{"formula": "C2H8Cl2N4O2Zn", "sg": "P-1", "xc": "TM", "theoretical band gap [eV]": 4.8}
{"formula": "Ga6PAs5", "sg": "C2", "case": "+3% [100] uniaxial strain", "xc": "MVS", "theoretical band gap [eV]": 1.9}
{"formula": "C18H4Cl4As4S4", "sg": "P-1", "case": "+3% uniaxial strain along [001]", "xc": "HSE06+D3(BJ)", "theoretical band gap [eV]": 1.4}
{"formula": "MgLi2SiS2Se2", "sg": "P1", "xc": "HSE", "theoretical band gap [eV]": 3.9}
{"formula": "Nb4Al2BC", "sg": "P312", "xc": "GGA-PBEsol", "theoretical band gap [eV]": 0.0}
{"formula": "Zr-Pt-Pd compound Zr2Pt3Pd3", "sg": "Pmmm", "xc": "r²SCAN", "theoretical band gap [eV]": 0.0}
{"formula": "hafnium tantalum selenide Hf3TaSe8", "sg": "R-3m", "xc": "HSE06+D3(BJ)", "theoretical band gap [eV]": 0.0}
{"formula": "Cd2Mg2SSe3", "sg": "P3m1", "xc": "r²SCAN0", "theoretical band gap [eV]": 3.3}
{"formula": "Sm3S4", "sg": "I-43d", "case": "on the lattice of La3S4", "xc": "HISS", "theoretical band gap [eV]": 0.0}
{"formula": "calcium copper oxide CaCu2O3", "sg": "Pmmn", "case": "under biaxial strain of +1% in the (001) plane, other dimensions fixed", "xc": "HSE", "theoretical band gap [eV]": 0.0}
{"formula": "Ti3Pd3Si2Ge", "sg": "P-6", "xc": "HSE", "theoretical band gap [eV]": 0.0}
{"formula": "Ag-Pb compound Ag7Pb3", "sg": "C2/m", "case": "at 5 GPa", "xc": "GGA-PBEsol", "theoretical band gap [eV]": 0.0}
{"formula": "beta-WB", "sg": "Cmcm", "case": "-0.8% uniaxial strain along [010]", "experiment": "unstrained WB (Cmcm): band gap 0 eV (a metal, no gap)", "xc": "HSE", "theoretical band gap [eV]": 0.0}
{"formula": "zirconium hafnium gallium carbide ZrHfGaC", "sg": "P3m1", "case": "fixed ZrNbGaC cell", "xc": "HSE", "theoretical band gap [eV]": 0.0}
{"formula": "iron cobalt germanide FeCo2Ge", "sg": "P4/mmm", "case": "under biaxial strain of +1.6% in the (001) plane, other dimensions fixed", "xc": "TM", "theoretical band gap [eV]": 0.0}
{"formula": "Nb-W-Al compound Nb2WAl", "sg": "P4/mmm", "xc": "SCAN", "theoretical band gap [eV]": 0.0}
{"formula": "Na3Ba2SrAsSb2", "sg": "Amm2", "xc": "r²SCAN", "theoretical band gap [eV]": 1.2}
{"formula": "Ti-Mo-Al compound TiMo2Al2", "sg": "P4/mbm", "xc": "HSE", "theoretical band gap [eV]": 0.0}
{"formula": "monoclinic InTaO4", "xc": "vdW-DF2", "theoretical band gap [eV]": 3.6}
{"formula": "aluminum selenide AlSe2", "sg": "Pa-3", "xc": "PBEsol+D3(BJ)", "theoretical band gap [eV]": 0.0}
{"formula": "barium calcium tin antimonide BaCa3Sn2Sb4", "sg": "C2", "case": "at 2 GPa", "xc": "HSE", "theoretical band gap [eV]": 0.0}
{"formula": "Nb-Al-Ga compound Nb6AlGa", "sg": "Pm-3", "xc": "LDA (VWN)", "theoretical band gap [eV]": 0.0}
{"formula": "indium zinc nitride In2ZnN", "sg": "Cmcm", "case": "+3% strain along the [100] axis, no transverse cell relaxation", "xc": "GGA-PBEsol", "theoretical band gap [eV]": 0.0}
{"formula": "YScSe2O6F2", "sg": "Pm", "case": "under biaxial strain of +1.6% in the (010) plane, other dimensions fixed", "xc": "HSE", "theoretical band gap [eV]": 5.3}
{"formula": "K2SI3Br3", "sg": "Fmm2", "case": "+1.6% biaxial strain in the (001) plane", "xc": "M06-2X", "theoretical band gap [eV]": 3.5}
{"formula": "C12H4N4S3", "sg": "Pna21", "xc": "DD-r²SCANH", "theoretical band gap [eV]": 2.6}
{"formula": "orthorhombic Cu3Ge", "xc": "AM05", "theoretical band gap [eV]": 0.0}
{"formula": "Zr3S4Te2", "sg": "P3m1", "case": "at 6 GPa", "xc": "HSE06+D3(BJ)", "theoretical band gap [eV]": 0.0}
{"formula": "Ta-Rh compound TaRh", "sg": "Pmma", "experiment": "TaRh (phase not stated): band gap 0 eV (a metal, no gap)", "xc": "HSEsol", "theoretical band gap [eV]": 0.0}
{"formula": "SbIr7", "sg": "Fm-3m", "xc": "HSE", "theoretical band gap [eV]": 0.0}
{"formula": "TiBr2Cl", "sg": "Amm2", "xc": "PBEsol+DMFT", "theoretical band gap [eV]": 0.0}
{"formula": "H6VO3F3", "sg": "R3m", "case": "at 3 GPa", "xc": "r²SCANh", "remark": "doubtful", "theoretical band gap [eV]": 2.7}